Simulation summary

1. rhombohedral Ni6CoMn (No. 166): GGA-PBEsol cell volume per atom 10.7 A^3/atom
2. tetragonal Sb4N5 (No. 87): PET-OMat-S (machine-learned potential) lowest ω_opt(Γ) (< 0 if imaginary) -157.3 cm-1
3. hcp Nb (P63/mmc): PBE+SOC DOS near EF (about ±0.2 eV) 1.359 states/eV per atom
4. InGaAl2N4 (P-6m2): r²SCAN orientationally averaged effective hole mass (harmonic average) 0.603 m_0
5. orthorhombic NbV2RuO8 (No. 65): GGA-PBEsol crystallographic density Dx 5.742 g/cm^3, ⟨dNN⟩ 1.912 Å, lattice constant a 6.570 Å, lattice parameter b 6.672 Å, c 5.591 Å, average Ru-site bond length (6 nearest neighbors) 1.995 Å
6. tetragonal BaO2, +3% uniaxial strain along [110], other dimensions held: GGA-PBEsol effective mass of electrons 0.55 m_0
7. hexagonal close-packed Rh, +0.8% uniaxial strain along [11-20]: MEAM (force field) cell volume per atom 13.8 A^3/atom [experiment: unstrained Rh (Fm-3m): volume = 13.75 Å³/atom (diffraction)]
8. Ga2SeS, 2D form: GGA-PBE (remark: doubtful) electron affinity 4.10 eV
9. cubic MoBaO3: GGA-PBE DOS near EF (about ±0.2 eV) 0.400 states/eV per atom, G_VRH 87.04 GPa, Young's modulus (Voigt–Reuss–Hill average) 224.3 GPa, stiffness matrix element C11 291.9 GPa, stiffness matrix element C12 119.2 GPa, stiffness matrix element C44 87.50 GPa [experiment: shear modulus = 94 GPa (cubic perovskite)]
10. alpha-Li2O, -2% biaxial strain in the (111) plane: LAK (remark: doubtful: the cell isn't fully relaxed; without LO-TO splitting) highest optical phonon frequency at Γ 638 cm-1 [experiment: unstrained Li2O (antifluorite, Fm-3m): highest zone-centre phonon = 520 cm⁻¹ (powder, Raman spectroscopy)]
11. rock salt SrTe, +3% biaxial strain in the (001) plane: SCAN cell volume per atom 39.6 A^3/atom
12. InGaSe2 (P-6m2): rev-vdW-DF2 cell volume per atom 27.5 A^3/atom
13. CdHgSTe (P3m1), -1.5% biaxial strain in the (0001) plane: Stillinger-Weber (force field) strain energy 3.683 meV atom⁻¹, ⟨σ∥⟩ (tension positive) -1.350 GPa
14. monoclinic GaB5N4P2 (No. 8): HSE06@PBE calculated electronic band gap 1.68 eV
15. Au2AgSn (P-6m2): WC DOS near EF (about ±0.2 eV) 0.509 states/eV per atom, average vF 7.556 10⁵ m/s
16. SnSi3C4 (Pmm2): GGA-PBEsol cell volume per atom 11.6 A^3/atom
17. rhombohedral ZnMgO2 (No. 160), +1.2% uniaxial strain along [11-20]: GGA-PBE (remark: without LO-TO splitting) highest optical phonon frequency at Γ 526 cm-1
18. FeCo3B2 (Fmm2): LDA calculated electronic band gap 0.00 eV
19. BaPbNb2O6 (I4/mmm): GGA-PBEsol cell volume per atom 13.3 A^3/atom
20. monoclinic Si2GeSb4 (No. 11): GGA-PBEsol DOS near EF (about ±0.4 eV) 0.351 states/eV per atom
21. NiAs-type MoN (P63/mmc), +0.75% biaxial strain in the (0001) plane: r²SCAN DOS near EF (about ±0.2 eV) 0.461 states/eV per atom, average vF 7.129 10⁵ m/s, strain energy 2.274 meV atom⁻¹, ⟨σ∥⟩ (tension positive) 4.889 GPa
22. trigonal Pt2SnSe6 (No. 164): r²SCAN DOS near EF (about ±0.2 eV) 0.080 states/eV per atom
23. orthorhombic Ni3Pd (No. 65): MEAM (force field) (remark: without LO-TO splitting) highest optical phonon frequency at Γ 291 cm-1
24. gamma-Ag3SI: r2SCAN+D4 bulk modulus B 51 GPa